| formula | symmetry | system | measured | method | result |
|---|---|---|---|---|---|
| strontium chromate (SrCrO₄) | I4₁/amd | - | - | PBE | calculated Eg^dir 2.44 eV |
| Pt5C2O2Cl10 | Cm | - | - | r2SCAN+D4 | magnetization M 0.0 μ_B/atom |
| ordered AuIn₀.₅Al₀.₅Se₂ | I222 | - | - | HSE06 | calculated Eg^dir 2.06 eV |
| PtZn₃S₄ | Pm3̄m | - | - | r2SCAN | crystallographic density Dx 6.73 g/cm³; energy relative to the most stable decomposition products 337 meV/atom; cohesive energy of the solid 3.27 eV per atom; density of states at the Fermi level 0.14 per eV per atom |
| IrFe₂Si | P4/nmm | transition: Curie | - | PBE linear response | θCW (linear response) 1418 K; width of the magnon spectrum calculated by linear response 855 meV; linear-response spin-wave stiffness constant 475 meV Å² |
| beta-Mn2V2O7 | C2/m | - | Mn2V2O7 (alpha, triclinic, P-1): ordered moment 5.19 μB (single crystal, for Mn, 4 K, single-crystal neutron diffraction refinement) | r2SCAN+U+rVV10 | max. atomic moment 4.11 μ_B; magnetic polarization J 0.84 T; energetic preference for ferromagnetism over the lowest-lying alternative ordering 1 meV per magnetic atom |
| ThOF2 | Pnma | - | - | r2SCANh | calculated energy gap 6.6 eV |
| cesium hexachlorouranate(IV) (Cs₂UCl₆) | P3̄m1 | - | formation enthalpy -476.7 kcal/mol (298 K, solution calorimetry) | r2SCAN+rVV10 | formation energy from the elements -2.4 eV per atom |
| Ni₂Re₂W | Cmcm | - | - | r2SCAN+rVV10 | occupied Ni d-state mismatch relative to palladium 0.35 eV |
| EuLaO₂I₂ | Pmma | - | - | PBEsol | Hubbard-I f-to-conduction-band excitation energy 8.4 eV |
| FeKCs₂F₆ double perovskite | - | - | - | HSE06 | calculated Eg^dir 6.39 eV; crystallographic density Dx 4.15 g/cm³ |
| cubic antiperovskite Ca₃SbN | - | - | - | PBE | crystallographic density Dx 3.69 g/cm³; energy relative to the most stable decomposition products -208 meV/atom; cohesive energy of the solid 3.84 eV per atom |